| Compound | Space group | Case | Theory | Remark | Result | expt. |
|---|---|---|---|---|---|---|
| trigonal Ga$_{2}$SeS | P$\bar{3}$m1 | - | HSE06@PBE | - | computed E$_{g}$ 1.99 eV | - |
| tetragonal Cd$_{5}$S$_{4}$Te | I$\bar{4}$m2 | - | Stillinger-Weber (force field) | - | mean atomic volume 26.5 Å³ per atom | - |
| orthorhombic GaLiNa$_{2}$As$_{2}$ (110) surface | Cmce | 13.9 Å film | MACE-MPA-0+D3(BJ) (machine-learned potential) | - | surface energy per unit area 0.79 J/m^2 | - |
| HfS2SnTe2 | #10 | - | LDA | doubtful: it includes the strain energy of another functional's geometry | excess enthalpy over a mechanical mixture of P2/m HfSnS$_{4}$ and P2/m HfSnTe$_{4}$ -19.08 meV atom⁻¹ | - |
| trigonal InAg (11$\bar{2}$0) surface | P3m1 | 4.7 Å film | rSCAN | doubtful: it includes the strain energy of another functional's geometry | surface energy per unit area 0.56 J/m^2 | - |
| hexagonal Li$_{3}$P (10$\bar{1}$0) surface | P6$_{3}$/mmc | 7.3 Å film | PBE | - | computed E$_{g}$ 0.49 eV | - |
| triclinic InAlPO$_{5}$ | P1 | - | SevenNet-l3i5+D3(BJ) (machine-learned potential) | - | formation energy from the elements -2.26 eV atom⁻¹ | - |
| hexagonal Ni$_{5}$Gd | P6/mmm | - | PET-OMat-S (machine-learned potential) | - | mean atomic volume 13.6 Å³ per atom | volume = 13.76 Å³/atom (diffraction) |